BaHgAsF (P4/nmm) was studied in SevenNet-l3i5+D3(BJ) (machine-learned potential), where its bulk modulus K equals 50 GPa.
Within GGA-PBE, trigonal Ga₂InLuO₆ (P3̄m1) is found to have a volume of 12.3 Å³ per atom.
InCuO (Cmme) was studied in MACE-MPA-0 (machine-learned potential), where its volume equals 17.7 Å³ per atom.
triclinic TeSe₅ (P1) (-1% uniaxial strain along [001]) was studied in GLLB-SC, where its calculated lowest direct band-gap energy E_dir equals 0.694 eV.
monoclinic SnGeSiO₆ (P2) was studied in SevenNet-l3i5 (machine-learned potential), where its minimum optical phonon frequency ω_min at the Γ point (imaginary modes negative) equals -96.94 1/cm.
orthorhombic MoW₂S₉ (Cmmm) was studied in GGA-PBEsol, where its volume equals 27.3 Å³ per atom.
Within revPBE, hexagonal CuSrSb (P6₃/mmc) (-2% uniaxial strain along [0001]) is found to have a volume of 27.1 Å³ per atom.
Ca3PbS (Pm-3m) (at 1 GPa) was studied in PW91, where its volume equals 29.6 Å³ per atom.
Within r²SCAN, trigonal Sn₂Ge₃Pb₇ (P3m1) is found to have a volume of 35.5 Å³ per atom.
Within LDA, cubic AgCd (Pm3̄m) (on the lattice of MgAg) is found to have a bulk modulus K of 133 GPa.
monoclinic Pt₃PdSiGe₃ (Pm) (+0.8% biaxial strain in the (010) plane) was studied in GGA-PBEsol, where its maximum first-shell bond length around palladium equals 3.025 Å and its out-of-plane strain normal to (010) equals -0.971 %.
ScInN2 (P-6m2) (+1.2% uniaxial strain along [0001]) was studied in PET-OMat-S (machine-learned potential), where its minimum optical phonon frequency ω_min at the Γ point (imaginary modes negative) equals 62.30 1/cm.
Within GGA-PBEsol, rhombohedral potassium lutetium sulfide (R3̄m) (at 0.5 GPa) is found to have an electron effective mass of 0.47 m_0.
Within GGA-PBE, monoclinic Al₄ScBN₆ (Cm) (at 3 GPa) is found to have a unit-cell parameter a of 11.22 Å, a b lattice parameter of 3.129 Å, a length of lattice vector c of 7.240 Å, a density ρ of 3.317 g/cm^3, a ⟨dNN⟩ of 1.795 Å and a mean distance between the scandium site and the 4 closest atoms of 2.041 Å.
Within LDA, hexagonal ZrMoSe₄ (P6̄m2) (-1% biaxial strain in the (0001) plane) is found to have a strain energy per atom of 2.581 meV per atom and a mean in-plane stress σ∥ (positive = tensile) of -1.976 GPa.
monoclinic TiSi₂O₆ (C2) (-3% biaxial strain in the (001) plane) was studied in GGA-PBE, where its volume equals 14.4 Å³ per atom.
Within r2SCAN0, Y3InN4 (R-3m) (-1.6% uniaxial strain along [0001]) is found to have a calculated lowest direct band-gap energy E_dir of 3.550 eV.
tetragonal W₃Hf₂N₅ (I4/mmm) was studied in MACE-MPA-0 (machine-learned potential), where its bulk modulus K equals 297 GPa.
Within HSE06@PBE, a 2D sheet of ZrHfS₄ (+2.4% uniaxial strain along a shortest lattice vector) is found to have a calculated lowest direct band-gap energy E_dir of 2.307 eV.
graphite (C) (P63/mmc) (+3% biaxial strain in the (0001) plane) was studied in LDA (remark: doubtful), where its minimum optical phonon frequency ω_min at the Γ point (imaginary modes negative) equals 36.21 1/cm.
trigonal AlGaInP₃ (P3m1) (+3% biaxial strain in the (0001) plane) was studied in GGA-PBEsol, where its minimum optical phonon frequency ω_min at the Γ point (imaginary modes negative) equals 59.36 1/cm.
Within MACE-MPA-0 (machine-learned potential), monoclinic IrTi₇Si₈ (Pm) is found to have a minimum optical phonon frequency ω_min at the Γ point (imaginary modes negative) of 62.94 1/cm.
Within PET-MAD-S 1.6 (machine-learned potential), NaCl-type lithium iodide is found to have a polycrystalline shear modulus in the Voigt-Reuss-Hill approximation of 15.06 GPa, a Young's modulus (Voigt–Reuss–Hill average) of 36.48 GPa, a single-crystal elastic constant C11 of 38.22 GPa, a single-crystal elastic constant C12 of 12.48 GPa, a single-crystal elastic constant C44 of 16.73 GPa and a Hill-averaged Poisson ratio of 0.211. In the lab, it shows a shear modulus of 10.89 GPa (rock salt, single crystal, 295 K, Hill average of single-crystal constants, ultrasonic pulse), a Young's modulus of 27.45 GPa (NaCl structure, polycrystal, 298 K, Voigt-Reuss-Hill average of single-crystal constants, from single-crystal elastic constants), a C11 of 28.5 GPa (300 K), a C12 of 14 GPa (300 K), a C44 of 14.07 GPa (NaCl type, single crystal, 295 K) and a Poisson's ratio of 0.262 (NaCl structure, polycrystal, 298 K, Voigt-Reuss-Hill average of single-crystal constants, from single-crystal elastic constants).
hexagonal MoTiLi₂O₄ (P6̄m2) was studied in GGA-PBEsol, where its spin polarisation of the electronic states near the Fermi level equals -33.41 %.